{"formula": "LuNi2Si2", "sg": "I4/mmm", "case": "-2% strain applied along the [100] axis", "xc": "HSE03+SOC", "calculated band gap [eV]": 0.00}
{"formula": "indium", "sg": "I4/mmm", "case": "+1.6% strain applied along the [110] axis", "xc": "r2SCAN+SOC", "calculated band gap [eV]": 0.00, "experiment": "unstrained In (I4/mmm): band gap 0 eV (a metal, no gap)"}
{"formula": "CuInSe2", "sg": "R3m", "case": "on the lattice of CuInS2", "xc": "DFT (LDA)", "calculated band gap [eV]": 0.00, "experiment": "unstrained CuInSe2 (chalcopyrite, I-42d): band gap 1.02 eV"}
{"formula": "TiAs2S6", "sg": "R3", "case": "(0001) biaxial strain, ε = +0.75%", "xc": "r2SCANh+SOC", "calculated band gap [eV]": 2.14}
{"formula": "α-cristobalite silica", "case": "(100) biaxial strain, ε_∥ = +2%, ε_⊥ = 0", "xc": "r2SCANh", "calculated band gap [eV]": 7.04, "experiment": "unstrained SiO2 (amorphous, fused silica): band gap 9.0 eV (298 K)"}
{"formula": "LaTiRh2Zn", "sg": "I-4m2", "case": "lattice parameters set to LaTiPt2Zn values", "xc": "DFT-PBEsol", "calculated band gap [eV]": 0.00}
{"formula": "Ag2HgGeTe2S2", "sg": "C2", "xc": "DFT-PBEsol", "remark": "doubtful: the gap is so narrow that the bands may be crossed or inverted", "calculated band gap [eV]": 0.09}
{"formula": "KHBr2", "sg": "R-3m", "case": "on the lattice of KHCl2", "xc": "vdW-DF2", "calculated band gap [eV]": 4.59}
{"formula": "CdBeZn2S4", "sg": "P3m1", "case": "+2.25% shear strain between [1-100] and [0001]", "xc": "WC", "calculated band gap [eV]": 1.63}
{"formula": "ScCu3Ga2O6", "sg": "P-3m1", "case": "lattice parameters set to ScCu3In2O6 values", "xc": "hybrid DFT (HSE06)", "calculated band gap [eV]": 1.60}
{"formula": "SrBi2ZrO6", "sg": "R3", "case": "at 6 GPa", "xc": "hybrid DFT (HSE06)", "calculated band gap [eV]": 4.13}
{"formula": "wolframite indium tantalate", "xc": "hybrid DFT (HSE06)", "calculated band gap [eV]": 5.34}
{"formula": "LaPtIn3", "sg": "I4mm", "case": "(001) biaxial strain, ε_∥ = +2%, ε_⊥ = 0", "xc": "hybrid DFT (HSE06)", "calculated band gap [eV]": 0.00}
{"formula": "IrSbP", "sg": "P21/c", "case": "-3% biaxial strain in the (001) plane", "xc": "mTASK", "calculated band gap [eV]": 0.93}
{"formula": "Li2H6PtO6", "sg": "P-3", "case": "(0001) biaxial strain, ε = -1.5%", "xc": "B1WC", "calculated band gap [eV]": 4.37}
{"formula": "AcZn2PN4", "sg": "I-42m", "xc": "TASK", "calculated band gap [eV]": 2.51}
{"formula": "Sr2STe", "sg": "R3m", "xc": "HSE12s", "calculated band gap [eV]": 2.38}
{"formula": "ordered Sn0.1Ge0.3Si0.6", "sg": "R3m", "case": "(0001) biaxial strain, ε_∥ = +2.4%, ε_⊥ = 0", "xc": "mTASK", "calculated band gap [eV]": 0.75}
{"formula": "Mg4PdIn", "sg": "I422", "xc": "revTPSS", "calculated band gap [eV]": 0.00}
{"formula": "RbCsIn2Se4", "sg": "P-6m2", "xc": "hybrid DFT (HSE06)", "calculated band gap [eV]": 1.94}
{"formula": "Nb2AuC", "sg": "P63/mmc", "xc": "TM", "calculated band gap [eV]": 0.00}
{"formula": "Ag3Tl3TeSe5", "sg": "Cm", "xc": "hybrid DFT (HSE06)", "calculated band gap [eV]": 0.00}
{"formula": "YRuIr", "sg": "Imma", "case": "+3% biaxial strain in the (001) plane, other dimensions held", "xc": "PBEsol+DMFT", "calculated band gap [eV]": 0.00}
{"formula": "magnesium selenate", "sg": "I-4", "case": "(001) biaxial strain, ε = -0.75%", "xc": "DFT (r2SCAN)", "calculated band gap [eV]": 5.02}